{"compound": "K2CdSnS4", "space_group": "I-4", "system": "(100) surface, 10.9 Å film", "method": "HSE06", "mean nearest-neighbour distance [Å]": 2.605, "slab thickness between the outermost nuclei [Å]": 9.746, "shortest interatomic distance d_min [Å]": 2.316}
{"compound": "Ru4Pt", "space_group": "#194", "method": "r2SCAN", "cell length a [Å]": 2.716, "length of lattice vector c [Å]": 21.70, "crystal density [g/cm3]": 14.36, "mean nearest-neighbour distance [Å]": 2.627, "shortest interatomic distance d_min [Å]": 2.604}
{"compound": "FeCu4S4", "space_group": "#121", "system": "tin atom occupying an iron lattice site, substitution level 1/4", "method": "r2SCAN", "density of states N(E) averaged over approximately E_F ± 0.4 eV [states/eV per atom]": 0.334, "spin polarization around the Fermi energy [%]": 48.18, "total spin moment per cell [Bohr magnetons]": 12, "largest atomic spin magnetic moment [Bohr magnetons]": 3.294}
{"compound": "Ta8Ir", "space_group": "#139", "system": "(110) surface plane, 20.5 Å thin film", "method": "r2SCAN", "mean nearest-neighbour distance [Å]": 2.789, "slab thickness between the outermost nuclei [Å]": 18.22, "shortest interatomic distance d_min [Å]": 2.702}
{"compound": "Ta2VO6", "space_group": "P42/mnm", "system": "Pt substituting for Ta, 1 in 8", "method": "r²SCAN+rVV10", "remark": "not the ground state; doubtful: the moment doesn't fit the electron count, so bands are partly filled on this k-mesh", "total spin moment per cell [Bohr magnetons]": 10.33, "largest atomic spin magnetic moment [Bohr magnetons]": 2.019}
{"compound": "In6N5As", "space_group": "#157", "system": "neutral indium vacancy (site 3 of 3), periodic cell with 36 atoms", "method": "r2SCAN", "calculated energy gap between occupied and unoccupied states [eV]": 0.000}
{"compound": "Ir2Rh3", "space_group": "#11", "system": "(010) surface plane, 5.7 Å thin film", "method": "HISS+SOC", "E_vac − E_F [eV]": 5.19}
{"compound": "Mg2Ni3As", "space_group": "#166", "system": "copper atom occupying a nickel lattice site, substitution level 1/12", "method": "HSE06", "remark": "doubtful: it includes the strain energy of another functional's geometry", "substitutional energy [eV]": 0.56}
{"compound": "PdPtGe", "space_group": "#186", "system": "(10-10) surface plane, 10.6 Å thin film", "method": "r2SCAN", "density of states N(E) averaged over approximately E_F ± 0.2 eV [states/eV per atom]": 0.457}
{"compound": "tetragonal perovskite SrHfO3", "experiment": "SrHfO3 (Pnma): formation enthalpy -1784 kJ/mol (298 K, Kubaschewski's thermochemical tables)", "method": "WC", "remark": "doubtful: it includes the strain energy of another functional's geometry", "formation enthalpy [eV per atom]": -3.46}
{"compound": "BaGaTaO5", "space_group": "#15", "system": "(010) surface plane, 9.4 Å thin film", "method": "r²SCAN+D3(BJ)", "ionization potential [eV]": 5.28}
{"compound": "D019 Fe3Sn", "space_group": "P63/mmc", "system": "Zn substituting for Fe, 1 in 18", "method": "vdW-DF-cx", "density of states N(E) averaged over approximately E_F ± 0.4 eV [states/eV per atom]": 0.758, "spin polarization around the Fermi energy [%]": -25.91, "total spin moment per cell [Bohr magnetons]": 40.26, "largest atomic spin magnetic moment [Bohr magnetons]": 2.438}
{"compound": "Sr2MgIn3Al4", "space_group": "#115", "system": "tin atom occupying an aluminum lattice site (site 1 of 3), substitution level 1/16", "method": "PBEsol", "density of states N(E) averaged over approximately E_F ± 0.4 eV [states/eV per atom]": 0.293}
{"compound": "Fe5Al8", "space_group": "I-43m", "system": "Ni substituting for Fe (12-fold site), 1 in 10", "method": "r2SCAN", "density of states N(E) averaged over approximately E_F ± 0.4 eV [states/eV per atom]": 0.389, "spin polarization around the Fermi energy [%]": -36.59, "total spin moment per cell [Bohr magnetons]": 14.76, "largest atomic spin magnetic moment [Bohr magnetons]": 2.261}
{"compound": "Ta", "space_group": "Im-3m", "system": "(001) surface, 11.5 Å film", "method": "r2SCAN", "density of states N(E) averaged over approximately E_F ± 0.2 eV [states/eV per atom]": 0.918}
{"compound": "Sr5InGe2", "space_group": "#69", "system": "lead atom occupying an indium lattice site, substitution level 1/4", "method": "HSE06", "substitutional energy [eV]": -0.92}
{"compound": "PtPd2Ag3", "space_group": "#164", "system": "neutral silver vacancy, 36 atoms per supercell, pure elements as reference", "method": "r2SCAN", "energy of formation [eV]": 1.28}
{"compound": "Y2Ni4ZnGe3", "space_group": "#21", "system": "aluminum atom occupying a nickel lattice site (site 2 of 3), substitution level 1/12", "method": "r2SCAN", "cell length a [Å]": 5.719, "unit-cell edge length b [Å]": 5.676, "length of lattice vector c [Å]": 9.790, "average distance from the dopant site to its 4 nearest neighbors [Å]": 2.523, "atomic volume change ΔΩ/Ω_0 [%]": 1.159}
{"compound": "CsK2RhO2", "space_group": "I4/mmm", "method": "r2SCAN", "largest atomic spin magnetic moment [Bohr magnetons]": 1.180}
{"compound": "HfZr2W3N6", "space_group": "P3", "method": "r2SCAN", "crystal density [g/cm3]": 11.82, "mean nearest-neighbour distance [Å]": 2.098, "cell length a [Å]": 5.257, "length of lattice vector c [Å]": 5.849, "average distance between Hf and its 3 nearest neighbours [Å]": 2.200, "average distance between Zr and its 3 nearest neighbours [Å]": 2.176}
{"compound": "BaAgSi", "space_group": "#194", "system": "(11-20) surface plane, 6.6 Å thin film", "method": "r2SCAN", "surface energy γ [J m-2]": 0.78}
{"compound": "MgPbSSe", "space_group": "#187", "method": "GW (G0W0 from PBE)", "calculated largest gap near E_F [eV]": 1.066, "calculated energy gap between occupied and unoccupied states [eV]": 1.066}
{"compound": "V2CS", "space_group": "P63/mmc", "system": "Zr substituting for V, 1 in 16", "method": "PBEsol", "substitutional energy [eV]": -0.54}
{"compound": "Mg9CdAu6", "space_group": "P-31m", "system": "far pair", "method": "OFR2", "remark": "doubtful: it includes the strain energy of another functional's geometry", "pair association energy (negative favors association) [eV]": -0.015}